Computed values

GLLB-SC run on Ga₃AlAs₄ (Pmm2), uniaxial [100] strain of +3% finished: computed smallest direct gap = 1.193 eV; vs observed: Ga0.75Al0.25As (alloy, F-43m): band gap 1.81 eV (film, 300 K, direct, reflectivity)
LDA run on MoReC₂Te₂ (P2/m) finished: volume = 17.0 Å³/atom
PBE run on Pb₂TiSnO₆ (P4mm), uniaxial [001] strain of -1.2% finished: hole mass (harmonic mean over directions) = 0.551 m_e
PET-OMat-S (machine-learned potential) run on CrB-type NdGa, ε_biax = -2% in the (010) plane finished: volume = 26.0 Å³/atom; vs observed: unstrained NdGa (Cmcm): volume 26.04 Å³/atom (diffraction)
TPSS run on cubic cesium silver antimony chloride finished: computed smallest direct gap = 2.460 eV
PBEsol run on Cs2PbO3 (Cmc21), at 1 GPa (remark: doubtful) finished: hole mass (harmonic mean over directions) = 2.794 m_e
PBE0 run on Mg₃ZnO₄ (P3m1), ε_biax = +3% in the (112̄0) plane finished: computed band gap = 4.39 eV
SCAN run on zirconium nitride (P6₃/mmc), initial space group P3̄m1 (remark: doubtful) finished: mean Fermi velocity = 4.752 10⁵ m/s
PBEsol run on vacancy-ordered double perovskite cesium zirconium iodide finished: computed smallest direct gap = 1.683 eV
HSEsol run on Sc2In2BN5 (Cm) finished: computed smallest direct gap = 1.823 eV
PBEsol run on MoW₃S₈ (Imm2) (remark: doubtful: it includes the strain energy of another functional's geometry) finished: energy of formation = -0.93 eV/atom
r²SCAN run on LaHgAl₃ (I4mm) finished: computed band gap = 0.00 eV
PBEsol run on L12 AgAu₃ (Pm3̄m) finished: density of states within about 0.2 eV of the Fermi level = 0.263 states/eV per atom, mean Fermi velocity = 10.04 10⁵ m/s
AM05 run on w-BN (P63mc) finished: computed band gap = 5.02 eV; vs observed: BN (hexagonal, P63/mmc): band gap 5.97 eV (bulk)
r²SCAN run on VWC (Pmn21), -0.8% uniaxial strain along [100] finished: density of states within about 0.2 eV of the Fermi level = 0.511 states/eV per atom
PBEsol run on AgNaO (P4/mmm), under an applied pressure of 2.5 GPa finished: density = 5.533 g/cm³, mean distance to the nearest neighbour = 2.126 Å, mean distance from the Na site to its 2 nearest neighbours = 2.335 Å
PW91 run on Ag₃Cu₂In (P6̄m2) finished: energy of formation = 0.15 eV/atom
PBE run on In₂GaAlO₆ (R3) finished: energy of formation = -1.92 eV/atom
r²SCAN run on SnSiO₄ (I4₁md), ε_biax = +1.2% in the (001) plane finished: volume = 10.2 Å³/atom
PET-MAD-S 1.6 (machine-learned potential) run on SrAl₄ (I4/mmm), +1.6% biaxial strain in (100), no Poisson relaxation finished: lowest optical phonon at the zone centre (negative if imaginary) = 86.56 cm⁻¹
PET-OMat-S+D3(BJ) (machine-learned potential) run on CdI2-type tin diselenide, uniaxial [112̄0] strain of +2.25% finished: lowest optical phonon at the zone centre (negative if imaginary) = 126.2 cm⁻¹
PBE run on Ti2CrCN2 (P3m1) finished: volume = 9.5 Å³/atom
PBE run on face-centered cubic scandium finished: density of states within about 0.2 eV of the Fermi level = 1.973 states/eV per atom, mean Fermi velocity = 2.602 10⁵ m/s, shear modulus (Hill average) = 22.58 GPa, Young's modulus (Hill average) = 59.06 GPa, elastic constant C11 = 69.49 GPa, elastic constant C12 = 42.03 GPa; vs observed: Sc (P63/mmc): Young's modulus 74.4 GPa (CRC handbook value); Sc (hexagonal, P63/mmc): shear modulus 29.1 GPa
PBE+rVV10L run on WSSe (P-6m2), on the lattice of ReSSe finished: computed smallest direct gap = 1.316 eV; vs observed: WSSe (alloy, P63/mmc): optical gap 1.77 eV (1 layer, micro-photoluminescence peak)